Computed values

Co₆Ru (C2/m)
functional: MACE-MPA-0 (machine-learned potential)
shear modulus (Hill average): 105.7 GPa
Young's modulus (Hill average): 270.9 GPa
Poisson's ratio (Hill average): 0.281
longitudinal speed of sound in a polycrystal: 6.067 km/s
transverse speed of sound in a polycrystal: 3.347 km/s
elastic Debye temperature: 493.0 K

TiTe₂ (Pa3̄)
functional: r2SCAN+D3(BJ)
energy of formation: -0.60 eV per atom
expt.: TiTe2 (P-3m1): formation enthalpy = -50.9 kcal/mol

C3H6CrN2O6 (P21/m), at 2 GPa
functional: rVV10
remark: without LO-TO splitting
top optical phonon: 3471 cm⁻¹

ordered Sb₂S₀.₅Se₀.₅Te₂, free-standing 2D crystal, +1% uniaxial strain along the shortest lattice vector
functional: HSE06@PBE
remark: doubtful
electron affinity: 3.99 eV

SnTeSe₄ (C2/m)
functional: LDA
remark: doubtful: it relaxed to a cell whose proportions differ from the given one's by over 8%
lowest optical phonon at the zone centre (negative if imaginary): 48.55 cm⁻¹

Ag₃TeF₈ (C222)
functional: LDA
remark: doubtful: it relaxed to a cell whose proportions differ from the given one's by over 8%
volume: 16.3 Å³ per atom

Sr₂Cu₂ZnO₂S₂ (I4/mmm)
functional: HLE17
computed band gap: 2.00 eV
expt.: band gap = 2.5 eV

Pb5GeSn4 (R3m)
functional: LAK
density of states within about 0.2 eV of the Fermi level: 0.183 states/eV per atom

Lu₂S₂Te (P3̄m1)
functional: HSE06
computed band gap: 2.24 eV

Ti₅W₃CN₃ (Imm2), 8 GPa
functional: PBEsol
density of states within about 0.4 eV of the Fermi level: 0.587 states/eV per atom

CoPdAs (F4̄3m)
functional: r2SCAN+rVV10
remark: doubtful: it includes the strain energy of another functional's geometry
energy of formation: -0.07 eV per atom

HgCN₂ (P2₁/c), (001) biaxial strain, ε = -0.5%
functional: DD-r2SCANH
computed smallest direct gap: 3.827 eV
median energy of the optical transitions: 8.451 eV

Mg5PrY2 (I4/mmm)
functional: PBEsol
density of states within about 0.2 eV of the Fermi level: 2.521 states/eV per atom
spin polarisation near the Fermi level: 67.55 %
largest spin moment on one atom: 2.091 μB

Ag₃InP₂O₈ (C2/m), (001) biaxial strain, ε = -1.5%
functional: HSE06
computed band gap: 3.06 eV

ZnScAlSe₂Te₂ (C2)
functional: PET-MAD-S 1.6 (machine-learned potential)
remark: without LO-TO splitting
top optical phonon: 337 cm⁻¹

TiNbAlC (P-6m2)
functional: WC
computed band gap: 0.00 eV

rhombohedral Bi2Se3 (R-3m), +1% uniaxial strain along [11-20]
functional: rev-vdW-DF2
volume: 29.1 Å³ per atom
expt.: unstrained Bi2Se3 (R-3m): volume = 28.38 Å³/atom (diffraction)

In₄Ga₂N₃As₃ (P3m1), (0001) biaxial strain, ε = +0.75%
functional: PBEsol
volume: 19.9 Å³ per atom

HgTe (P6₃/mmc), 1 GPa
functional: PBEsol
remark: doubtful
mean Fermi velocity: 3.633 10⁵ m/s

WMn₂Al (P4/mmm)
functional: rSCAN
density of states within about 0.2 eV of the Fermi level: 0.573 states/eV per atom
mean Fermi velocity: 3.125 10⁵ m/s
largest spin moment on one atom: 3.170 μB

InAl3SbAs3 (P3m1), +1% biaxial strain in the (0001) plane
functional: HSE06
lattice constant a: 4.206 Å
lattice constant c: 13.65 Å
density: 4.307 g/cm³
mean distance to the nearest neighbour: 2.505 Å
shortest distance from In to its first shell of neighbours: 2.608 Å
longest distance from In to its first shell of neighbours: 2.817 Å

Sc₃Cu (Pm3̄m)
functional: PBEsol
remark: doubtful: the average over energy may be far from the value at the Fermi level itself, and can even change the other way
density of states within about 0.2 eV of the Fermi level: 1.679 states/eV per atom

FeCo3Au3 (Cm)
functional: EAM (force field)
bulk modulus: 168 GPa

ordered Cs₀.₅K₁.₅S (I4̄2d)
functional: HSE06
energy of formation: -1.10 eV per atom